{"compound": "ZnHF", "space_group": "F-43m", "method": "GGA-PBEsol", "static dielectric constant ε0": 37}
{"compound": "monoclinic Ga2S3", "space_group": "Cc", "experiment": "Ga2S3 (γ, F-43m): static permittivity 7.5 (298 K, infrared reflectivity)", "method": "GGA-PBEsol", "static dielectric constant ε0": 10}
{"compound": "cubic AlSb", "experiment": "static permittivity 11 (300 K)", "method": "PBE+D3", "static dielectric constant ε0": 13}
{"compound": "KTlI2", "space_group": "P-3m1", "method": "GGA-PBEsol", "static dielectric constant ε0": 10}
{"compound": "MgCdZnTe3", "space_group": "P3m1", "method": "GGA-PBE", "remark": "doubtful", "static dielectric constant ε0": 11}
{"compound": "Ga2Te5", "space_group": "I4/m", "method": "GGA-PBE", "static dielectric constant ε0": 23}
{"compound": "InBN2", "space_group": "P3m1", "method": "GGA-PBEsol", "remark": "doubtful", "static dielectric constant ε0": 24}
{"compound": "CaZrO3", "space_group": "P4mm", "experiment": "CaZrO3 (orthorhombic perovskite, Pnma): static permittivity 30", "method": "GGA-PBEsol", "static dielectric constant ε0": 39}